{"formula": "Co7Ta3W3", "sg": "R3m", "xc": "LAK", "density of states within about 0.4 eV of the Fermi energy [states/eV per atom]": 1.021}
{"formula": "Ti3NiSi4", "sg": "Pm", "case": "at 5 GPa", "xc": "PBEsol", "total DOS at the Fermi energy [states/eV per atom]": 0.488}
{"formula": "InBAsSb", "sg": "R3m", "xc": "rSCAN", "density of states within about 0.2 eV of the Fermi energy [states/eV per atom]": 0.327, "average v_F [10⁵ m/s]": 9.238}
{"formula": "NiCoSi4", "sg": "R-3m", "case": "(10-10) biaxial strain, ε = +3%", "xc": "PBE", "lattice strain perpendicular to the (10-10) planes [%]": -2.322}
{"formula": "TiZr3O8", "sg": "Amm2", "xc": "r²SCAN", "remark": "doubtful", "m_h* (harmonic average over directions) [m₀]": 1.698}
{"formula": "ZnMg5S6", "sg": "P4/mmm", "xc": "PBEsol", "Voigt–Reuss–Hill shear modulus [GPa]": 54.61, "E_VRH [GPa]": 133.9, "elastic stiffness coefficient c11 [GPa]": 154.6, "elastic stiffness coefficient c12 [GPa]": 44.49, "elastic stiffness coefficient c13 [GPa]": 45.40}
{"formula": "ZnCuSe2", "sg": "R3m", "case": "(0001) biaxial strain, ε = -1%", "xc": "PBE", "volume per atom [Å³ per atom]": 22}
{"formula": "Ta3WO8", "sg": "Cmmm", "case": "(001) biaxial strain, ε = +3%", "xc": "PBE", "computed E_g [eV]": 0.0}
{"formula": "W2Mo3", "sg": "C2/m", "case": "-0.75% uniaxial strain along [100]", "xc": "r²SCAN", "volume per atom [Å³ per atom]": 16}
{"formula": "ZrVF6", "sg": "I4/mmm", "xc": "r2SCAN+rVV10", "volume per atom [Å³ per atom]": 17, "measured": "ZrVF6 (Fm-3m): volume 16.74 Å³/atom (diffraction)"}
{"formula": "SnZrSr2O6", "sg": "P4/mmm", "xc": "PBEsol", "Voigt–Reuss–Hill shear modulus [GPa]": 93.17, "E_VRH [GPa]": 234.5, "elastic stiffness coefficient c11 [GPa]": 283.4, "elastic stiffness coefficient c12 [GPa]": 126.2, "elastic stiffness coefficient c13 [GPa]": 79.70}
{"formula": "PdK2C2", "sg": "P-3m1", "xc": "PBE", "mean electronic dielectric constant ε_∞": 5.512, "n_∞ (orientational average)": 2.348}
{"formula": "WMoZn12", "sg": "R-3m", "case": "-1.5% biaxial strain in the (0001) plane", "xc": "PBE", "lattice constant a [Å]": 5.358, "unit-cell edge length c [Å]": 26.88, "theoretical density [g/cc]": 7.935, "mean nearest-neighbour (NN) spacing [Å]": 2.678, "shortest Mo–neighbor distance in the first coordination shell [Å]": 2.679, "longest Mo–neighbour distance in the first coordination sphere [Å]": 2.719}
{"formula": "VDyO4", "sg": "I4_1/amd", "xc": "PBE+U", "E_form [eV atom⁻¹]": -3.2}
{"formula": "InB7N8", "sg": "Imm2", "xc": "optB88-vdW", "remark": "doubtful: it includes the strain energy of another functional's geometry", "E_form [eV atom⁻¹]": -0.6}
{"formula": "SnK2Cl6", "sg": "Fm-3m", "case": "uniaxial [110] strain of +1.2%", "xc": "HSE06", "computed minimum direct energy gap [eV]": 3.622}
{"formula": "ZrSnO4", "sg": "I-4m2", "xc": "GW (G0W0 from PBE)", "computed E_g [eV]": 4.9}
{"formula": "Ru2TaTi", "sg": "P2/m", "xc": "PBEsol", "computed E_g [eV]": 0.0}
{"formula": "CuAu2Ni", "sg": "C2/m", "case": "under 3 GPa pressure", "xc": "PBEsol", "volume per atom [Å³ per atom]": 14}
{"formula": "Al2NiCo", "sg": "P4/mmm", "xc": "PBE", "net magnetic moment μ [Bohr magnetons per atom]": 0.1}
{"formula": "BiSnInAg9", "sg": "P3m1", "xc": "PET-MAD-S 1.6 (machine-learned potential)", "E_form [eV atom⁻¹]": 0.0}
{"formula": "Mn4CoMgO8", "sg": "F222", "xc": "PBE+U", "largest atomic spin magnetic moment [μ_B]": 3.860}
{"formula": "HfGeSiO6", "sg": "P2", "xc": "rSCAN", "remark": "doubtful: it includes the strain energy of another functional's geometry", "E_form [eV atom⁻¹]": -2.7}
{"formula": "Al4P3As", "sg": "R3m", "case": "+1.5% shear strain between [0001] and [11-20]", "xc": "r²SCAN", "computed E_g [eV]": 1.6}